Calculated properties

| Formula | Symmetry | Case | Method | Remark | Result | measured |
|---|---|---|---|---|---|---|
| ZrWSi | P-62m | - | DFT (PBE) | - | calculated energy gap 0.00 eV | - |
| rutile TiO₂ | P4₂/mnm | - | DFT (r2SCAN) | - | cell volume per atom 10.4 Å^3/atom | volume = 10.38 Å³/atom (diffraction) |
| (100) TiVO₄ surface | Cmmm | 13.0 Å film | DFT (PBE) | - | surface energy 0.19 J m⁻² | - |
| (11-20) ordered Cd₀.₅Zn₀.₅Te surface | P3m1 | 6.7 Å film | HSE06@PBE | - | electron affinity (EA) 3.36 eV | - |
| CoCu₂ | P-3m1 | - | EAM (force field) | - | elastic stiffness constant C44 46.10 GPa; isotropic Poisson ratio (VRH) 0.316; longitudinal acoustic velocity (polycrystalline average) 4.835 km/s; polycrystalline shear wave velocity 2.506 km/s; elastic-constant Debye temperature TD 369.0 K | - |
| HfZrO4 | P-4m2 | neutral Hf vacancy, 24-atom cell, from the pure elements | SevenNet-0 (machine-learned potential) | - | formation energy E_f 15.77 eV | - |
| (110) Cd₃SeS₂ surface | Cmc2₁ | 6.3 Å film | DFT (r2SCAN) | - | VBM depth below vacuum 6.26 eV | - |
| antifluorite Mg₂Si | - | neutral Mg vacancy (VMg), 24-atom cell | TASK | doubtful | total spin magnetic moment of the cell 0.207 μ_B; highest spin magnetic moment among all atomic sites 0.014 μ_B | - |
| α-quartz SiO2 | P3121 | (0001) surface, 16.4 Å film | DFT (PBEsol) | - | electron affinity (EA) 4.56 eV | SiO2 (amorphous): electron affinity = 0.9 eV (300 K, approximate) |
| (001) Fe surface | Fm-3m | 6.8 Å film | DFT (r2SCAN) | doubtful | workfunction 5.01 eV | Fe (Im-3m): work function = 4.67 eV ((001) face) |
| Si | - | (001) film, about 10 Å thick, with Pb for the outermost Si | DFT (PBEsol) | - | workfunction 3.74 eV | - |
| ordered Mg₀.₂₅Cd₀.₇₅S₀.₃₇₅Se₀.₆₂₅ | Cm | - | DFT (LDA) | - | hole effective mass (harmonic mean over directions) 0.353 m₀ | - |